Calculated properties

* RuNiMgGa (space group F-43m, no. 216), lattice fixed to that of RuNiZnGa: HISS net spin moment 0.02 Bohr magnetons per atom
* RbKNaTiOF5 (space group Imm2, no. 44): hybrid DFT (HSE06) calculated band gap E_g 6.07 eV
* Ta2Pt3 (space group I4/mmm, no. 139): hybrid DFT (HSE06) wavenumber of the lowest-lying optical phonon at the Brillouin zone centre (negative if imaginary) 65.53 cm^-1
* ZrMoN (space group P4/nmm, no. 129), uniaxial strain ∥ [110]: +1%: DFT-PBEsol electron-phonon coupling constant λ 0.469, electronic MFP λ_e (T = 300 K) 7.402 nm
* InAlBAs3 (space group Cm, no. 8): PET-MAD-S 1.6 (machine-learned potential) (remark: without LO-TO splitting) ω_max(Γ) 591 cm^-1
* LiLa2AuO2Te2 (space group P-4m2), -0.75% biaxial strain in the (001) plane: MS-B86bl average volume per atom 21.5 Å3/atom
* KNaSe (space group P4/nmm): r²SCAN+D4 average volume per atom 28.6 Å3/atom; vs measured: KNaSe (Pnma): volume 28.00 Å³/atom (diffraction)
* NiGe (space group P213, no. 198): DFT-PBEsol average volume per atom 12.6 Å3/atom; vs measured: NiGe (Pnma): volume 13.40 Å³/atom (diffraction)
* MgPd3Au2 (space group P-3m1, no. 164): HSEsol average volume per atom 15.6 Å3/atom
* In2CuO4 (space group P4/ncc, no. 130): HISS (remark: not the ground state) average volume per atom 11.8 Å3/atom; vs measured: In2CuO4 (I4/mmm): volume 13.51 Å³/atom (diffraction)
* GaAl3P3Sb (space group Amm2, no. 38): hybrid DFT (HSE06) average volume per atom 22.5 Å3/atom
* ordered Sc0.5Al0.5N (space group P3m1, no. 156), -0.8% equibiaxial strain in (0001): hybrid DFT (HSE06) calculated band gap E_g 4.25 eV
* Al2Ga2TiO8 (space group C2/m): hybrid DFT (HSE06) mean interatomic distance between gallium and its 4 nearest neighbouring atoms 1.962 Å, mean interatomic distance between aluminum and its 4 nearest neighbouring atoms 1.766 Å
* VCo3Al2 (space group P4/mmm, no. 123), uniaxial strain ∥ [001]: -1.2%: DFT (r2SCAN) average volume per atom 11.6 Å3/atom
* TlZnF3 (space group Pm-3m): DFT (r2SCAN) (remark: without LO-TO splitting) ω_max(Γ) 359 cm^-1
* anti-CdCl2-type Y2C, -1.6% equibiaxial strain in (0001): DFT (r2SCAN) lattice parameter a 3.560 Å, c lattice constant 18.50 Å, theoretical density 4.657 g/cm3, mean nearest-neighbour (NN) spacing 2.463 Å, distance from carbon to the closest atom in its first coordination shell 2.463 Å, d_max from C to its first coordination shell 2.463 Å; vs measured: unstrained Y2C (anti-CdCl2 type, R-3m): a = 3.617, c = 17.96 Å
* La2Al2SeS3 (space group Pm): DFT-PBEsol (remark: doubtful) ⟨ε_∞⟩ 13.88, directionally averaged long-wavelength refractive index 3.725
* Ba2BiTaO6 (space group C2/m), +2% biaxial strain in the (100) plane: optB88-vdW calculated direct band gap 2.553 eV; vs measured: Ba2BiTaO6 (R-3): band gap 3.2 eV (film, 40 nm, optical absorption)
* WTe2 (space group R3m, no. 160): DFT (LDA) wavenumber of the lowest-lying optical phonon at the Brillouin zone centre (negative if imaginary) 124.2 cm^-1
* Sb2GaN2As (space group P3m1, no. 156): DFT-PBEsol (remark: without LO-TO splitting) ω_max(Γ) 515 cm^-1
* BaRuPb2O6 (space group R-3, no. 148): DFT-PBEsol wavenumber of the lowest-lying optical phonon at the Brillouin zone centre (negative if imaginary) 75.82 cm^-1
* PtRh (space group P-6m2, no. 187): DFT (r2SCAN) wavenumber of the lowest-lying optical phonon at the Brillouin zone centre (negative if imaginary) 74.08 cm^-1, e-ph resistivity at 300 K (I ∥ ab) 20.60 micro-ohm cm, ρ_ph(300 K) along c 18.73 micro-ohm cm, electron-phonon coupling constant λ 0.929, electronic MFP λ_e (T = 300 K) 2.407 nm
* Ta2TiSnS8 (space group P-1, no. 2): r²SCAN+D3(BJ) average volume per atom 20.8 Å3/atom
* RbK2ReO4 (space group I-4, no. 82), +1.6% equibiaxial strain in (001): DFT (r2SCAN) energy difference ΔE with respect to the unstrained lattice 2.225 meV/atom, direction-averaged in-plane stress σ_ip (positive for tension) 1.138 GPa
* SrPd2Al3 (space group P6/mmm), on the lattice of SrCu2Al3: r²SCAN+rVV10 average DOS within approximately ±0.2 eV of the Fermi level 0.555 states/eV per atom
* Sr3SSe2 (space group P-3m1, no. 164), ε = +1% along [1-100], all other strain components zero: hybrid DFT (HSE06) (remark: without LO-TO splitting) ω_max(Γ) 231 cm^-1
* In2B5N4As3 (space group Cm): hybrid DFT (HSE06) calculated band gap E_g 0.00 eV
* WSi (space group P4/nmm): r²SCAN-L average DOS within approximately ±0.2 eV of the Fermi level 0.251 states/eV per atom, average Fermi velocity 4.872 10⁵ m/s
* spinel Si3N4, +3% equibiaxial strain in (111): DFT-PBEsol (remark: without LO-TO splitting) ω_max(Γ) 893 cm^-1; vs measured: unstrained Si3N4 (beta, P63/m): highest zone-centre phonon 1045 cm⁻¹ (ceramic, 300 K, micro-Raman)
* CsK2Br3 (space group Immm, no. 71): DFT (LDA) (remark: doubtful: it includes the strain energy of another functional's geometry) energy difference ΔE with respect to the P-3m1 phase 11.65 meV/atom
* CaPdLiZn (space group R3m, no. 160): SOGGA average DOS within approximately ±0.2 eV of the Fermi level 0.458 states/eV per atom, average Fermi velocity 6.209 10⁵ m/s
* Pb4CGe3 (space group P-4m2, no. 115), -1.5% equibiaxial strain in (001): hybrid DFT (HSE06) average volume per atom 27.7 Å3/atom